Simulation summary

We ran PW91 on Pb₅CdTe₆ [C2/m, #12] and found that its directionally averaged hole effective mass (harmonic mean) is 0.179 m_e.

When Ag₂ZnSiH₈ [P3m1, #156] is calculated with DFT (LDA), the near-Fermi-level density of states (DOS, window half-width ≈ 0.4 eV) is 0.132 states/eV per atom.

We ran DFT (PBEsol) on ScBiMn₂O₆ [R3, #146] (under uniaxial strain of +2.4% in the [0001] direction) and found that its lattice constant a is 5.302 Å, its lattice parameter c is 14.16 Å, its density is 6.643 g/cc, its average nearest-neighbor distance ⟨dNN⟩ is 2.019 Å, its distance from scandium to the closest atom in its first coordination shell is 2.110 Å and its longest Sc–neighbour distance in the first coordination sphere is 2.169 Å.

We ran LDA (VWN) on In2SeS [P-6m2] and found that its theoretical Eg is 0.3 eV.

We ran HSE06@PBE on beta-Si₃N₄ ((0001) biaxial strain, ε∥ = +1%, ε⊥ = 0) and found that its theoretical Eg is 5.9 eV. Measurements on unstrained Si3N4 (amorphous) find a band gap of 5.0 eV (298 K).

When alpha-quartz SiO₂ ((0001) in-plane biaxial strain of -1.5%) is calculated with PET-OMat-S (machine-learned potential), the energy relative to the unstrained structure is 1.805 meV per atom and the mean in-plane normal stress in the tension-positive convention is -1.490 GPa.

We ran DFT (PBEsol) on Hf₂ZrTiO₈ [P4̄2m, #111] ((001) in-plane biaxial strain of -0.75%) and found that its theoretical Eg is 3.4 eV.

We ran rev-vdW-DF2 on beta-SnSe [Cmcm] (-0.75% biaxial strain in the (010) plane) and found that its lattice constant a is 4.229 Å, its unit-cell edge length b is 11.80 Å, its lattice parameter c is 4.247 Å, its density is 6.193 g/cc, its average nearest-neighbor distance ⟨dNN⟩ is 2.748 Å and its distance from tin to the closest atom in its first coordination shell is 2.748 Å. As measured, unstrained SnSe (Pnma) has a density of 6.18 g/cm³ (theoretical (fully dense) density).

When CsCl [Pm3̄m, #221] is calculated with MS2, the atomic volume is 35 Å³ per atom. In experiments on CsCl (Pm-3m), the volume is 35.04 Å³/atom (diffraction).

When Te [P3₁21, #152] is calculated with DFT (r2SCAN), the atomic volume is 36 Å³ per atom. As measured, Te (P3121) has a volume of 33.99 Å³/atom (diffraction).

When LuBiAl2O6 [P4/mmm] (at 7.5 GPa) is calculated with DFT (PBE), the lattice constant a is 5.227 Å, the lattice parameter c is 3.685 Å, the density is 8.807 g/cc, the average nearest-neighbor distance ⟨dNN⟩ is 1.995 Å, the distance from oxygen to the closest atom in its first coordination shell is 1.843 Å and the longest O–neighbour distance in the first coordination sphere is 1.849 Å.

When β-Ga₂O₃ is calculated with HSE06@PBE, the theoretical minimum direct band gap is 3.675 eV. In the lab, Ga2O3 (C2/m) shows a smallest direct gap of 4.9 eV (β, ARPES).